First-principles data

formula; symmetry; case; functional; remark; result; lab value
GaS; R-3m; -; MACE-MPA-0+D3(BJ) (machine-learned potential); -; volume 22.1 Å³/atom; GaS (P63/mmc): volume = 21.57 Å³/atom (diffraction)
Ni₃Ga₂Zn; P3̄m1, trigonal; -; PBEsol; -; formation energy -0.39 eV/atom; -
VMnFeSn; F4̄3m, cubic; lattice parameters set to TaMnFeSn values; r2SCAN; doubtful; "mean distance to the nearest neighbour 2.638 Å; mean distance from the V site to its 8 nearest neighbours 2.638 Å"; -
RbLaTl2I6; R3; -; PBEsol; -; theoretical smallest direct gap 2.698 eV; -
InB4P3As2; I-4m2; -; GFN1-xTB (tight binding); without LO-TO splitting; highest zone-center phonon frequency 759 cm-1; -
CdSbO₂F; P2₁/m, monoclinic; -; RS-DDH; -; theoretical band gap 3.89 eV; -
YNi₃Cu₂; P6/mmm, hexagonal; -; WC; -; formation energy -0.29 eV/atom; -
K2ZnZrS4; P2/m; -; PET-MAD-S 1.6 (machine-learned potential); -; bulk modulus 51 GPa; -
GeAs₂S₄; R3̄m, rhombohedral; -; LDA; -; mean electron effective mass 0.21 m_e; -
Ag3Cu; I4/mmm; on the lattice of Pd3Cu; PBEsol; -; phonon-limited resistivity at 300 K 1.5 μΩ cm; -
Sc₆Sb₂PS₃; C2/m, monoclinic; -; PBEsol; -; "density of states within about 0.4 eV of the Fermi level 0.416 states/eV per atom; shear modulus (Hill average) 53.81 GPa; Young's modulus (Hill average) 134.4 GPa; Poisson's ratio (Hill average) 0.249; longitudinal speed of sound in a polycrystal 5.967 km/s; transverse speed of sound in a polycrystal 3.451 km/s"; -
Nb₅Mo; Cmmm, orthorhombic; -; MACE-MPA-0 (machine-learned potential); -; formation energy -0.04 eV/atom; -
wurtzite ZnO; P6₃mc, hexagonal; under biaxial strain of -2.4% in the (101̄0) plane; r2SCAN+D4; -; volume 11.5 Å³/atom; unstrained ZnO (P63mc): volume = 11.90 Å³/atom (298 K, diffraction)
Cs₂KCoH₆; Fm3̄m, cubic; -; PBEsol; -; formation energy -0.25 eV/atom; -
K₂PbGeBr₆; R3, rhombohedral; at 6 GPa; MS-B86bl; -; volume 29.7 Å³/atom; -
SrLa₂S₂F₄; I4/mmm, tetragonal; under biaxial strain of +1% in the (001) plane; PET-MAD-S 1.6 (machine-learned potential); -; volume 18.3 Å³/atom; -
CsRbPdCl₄; Pmmm, orthorhombic; -; SevenNet-l3i5 (machine-learned potential); -; lowest optical phonon at the zone centre (negative if imaginary) 46.22 cm⁻¹; -
AgLu₂AsSe₂; I4̄m2, tetragonal; -; MS0; -; hole mass (harmonic mean over directions) 0.807 m_e; -
CaCdV₂O₇; C2, monoclinic; -; r2SCAN; -; mean electron effective mass 2.13 m_e; -
Sc₂SeTe₂; R3̄m, rhombohedral; strained +0.75% in shear between [11̄00] and [112̄0]; rVV10; -; lowest optical phonon at the zone centre (negative if imaginary) 50.79 cm⁻¹; -
In₂SnS; I4̄2d, tetragonal; -; PET-OMAD-S (machine-learned potential); -; bulk modulus 42 GPa; -
PtNiCu2Al4; Pmmm; -; PBEsol; -; formation energy -0.52 eV/atom; -
TiNbP2; P-3m1; -; HISS; -; theoretical band gap 0.00 eV; -
Sr₂PbSnO; P4/mmm, tetragonal; -; PBEsol; -; volume 25.6 Å³/atom; -
NbNi₆Si; P6̄m2, hexagonal; -; LDA; -; formation energy -0.34 eV/atom; -
CuRh₃Al₄; Im3̄m, cubic; -; r2SCAN; -; "density of states within about 0.4 eV of the Fermi level 0.410 states/eV per atom; highest zone-centre vibration of the computed cell 337.8 cm⁻¹"; -
ordered Al₀.₇₅Ga₀.₂₅N; Pm3̄m, cubic; -; PBEsol; -; "mean lattice thermal conductivity at 300 K 34.66 W/(m K); mean lattice thermal conductivity at 300 K with a single isotope of each element 34.91 W/(m K)"; -
NiSn; P63/mmc; -; optB88-vdW; -; "density of states within about 0.2 eV of the Fermi level 0.550 states/eV per atom; mean Fermi velocity 6.792 10⁵ m/s"; -
BaZnBiBr; R3̄m, rhombohedral; -; PET-OMAD-S (machine-learned potential); -; bulk modulus 26 GPa; -
HfNi₂P₂; P3̄m1, trigonal; -; PBEsol; -; formation energy -0.94 eV/atom; -
WN₂; Fd3̄m, cubic; under biaxial strain of +1.2% in the (001) plane; PBEsol; -; "lowest optical phonon at the zone centre (negative if imaginary) 93.09 cm⁻¹; mean lattice thermal conductivity at 300 K 4.999 W/(m K); lattice thermal conductivity across the c axis at 300 K 5.155 W/(m K); lattice thermal conductivity along the c axis at 300 K 4.686 W/(m K); mean lattice thermal conductivity at 300 K with a single isotope of each element 5.006 W/(m K)"; -
BaAu₄ZnIn; I4̄m2, tetragonal; -; SevenNet-l3i5 (machine-learned potential); -; lowest optical phonon at the zone centre (negative if imaginary) -36.19 cm⁻¹; -